* β-GaS (P63/mmc), started as P63/mmc: HSE06@PBE theoretical smallest direct gap 2.544 eV; vs lab value: smallest direct gap 3.1 eV (hexagonal layered)
* CdZn5O6 (P3m1), +1% biaxial strain in the (0001) plane, other dimensions held: HSE06@PBE theoretical smallest direct gap 1.715 eV
* Pb3ZrHf2O9 (Pm): DFT (PBE) theoretical smallest direct gap 2.857 eV
* Y2ScAlN4 (R-3m): HSE06+D3(BJ)-ATM theoretical smallest direct gap 2.370 eV
* SI2 (P42/mnm): PBE0 theoretical smallest direct gap 2.565 eV
* SnSi2O6 (C2/c): B3LYP theoretical smallest direct gap 5.546 eV
* ordered Mg0.75Zn0.25S (Pm-3m), -2.25% biaxial strain in the (001) plane: r2SCAN0 (remark: doubtful: the step to a band edge, which was taken from another method's bands, may not hold here) theoretical smallest direct gap 2.396 eV
* GaSc3O6 (R3), +2% biaxial strain in the (0001) plane, other dimensions held: r2SCAN+rVV10 theoretical smallest direct gap 4.743 eV
* Hf3N2O3 (Cmcm), +1.5% uniaxial strain along [001]: DFT (PBE) theoretical smallest direct gap 3.383 eV
* InGaPAs (Pm), +1.2% biaxial strain in the (100) plane: DFT-LDA theoretical smallest direct gap 0.378 eV
* AlN (P-6m2): DFT (PBEsol) (remark: doubtful: the gap is so narrow that the bands may be crossed or inverted) theoretical smallest direct gap 1.525 eV; vs lab value: AlN (F-43m): smallest direct gap 5.93 eV (film, spectroscopic ellipsometry)
* paraelectric LiNbO3 (R-3c), +1% biaxial strain in the (0001) plane: HSE06@PBE theoretical smallest direct gap 4.489 eV; vs lab value: unstrained LiNbO3 (R3c): smallest direct gap 4.12 eV (optical absorption)
* Zn2In2O5 (P63/mmc): r2SCAN meta-GGA theoretical smallest direct gap 1.315 eV
* Cd3Zn3S4Se2 (P3m1), -2% biaxial strain in the (0001) plane: DFT (PBE) theoretical smallest direct gap 0.585 eV
* MgY2O4 (I4/mmm), at 4 GPa: HSE06@PBE theoretical smallest direct gap 4.959 eV
* CaSe (Fm-3m), on the lattice of CaS: GW (G₀W₀@PBE) theoretical smallest direct gap 4.434 eV; vs lab value: unstrained CaSe (Fm-3m): smallest direct gap 4.9 eV (at an unstated temperature)
* ordered SnS1.5Se0.5 (P3m1): PBE+D3(BJ) theoretical smallest direct gap 1.044 eV
* ordered Sc0.5In0.25Al0.25N (Cmmm): DFT (PBE) theoretical smallest direct gap 0.932 eV
* CsPbBr3 (Pm-3m), on the lattice of CsPbI3: SCAN theoretical smallest direct gap 2.404 eV
* TiSiO4 (F-43m): DFT (PBE) theoretical smallest direct gap 4.213 eV
* HfSe2, isolated sheet: PBE+SOC theoretical smallest direct gap 1.162 eV
* MgScSe2I (I-4m2): DFT-LDA theoretical smallest direct gap 1.540 eV
* GaAl2N3 (P3m1), +1% biaxial strain in the (0001) plane: DFT (PBEsol) theoretical smallest direct gap 2.709 eV; vs lab value: GaAl2N3 (alloy, P63mc): band gap 4.87 eV (film, optical transmittance and reflectance)
* Hf3ZrO8 (I-42m): HSE06+D3(BJ)-ATM theoretical smallest direct gap 6.182 eV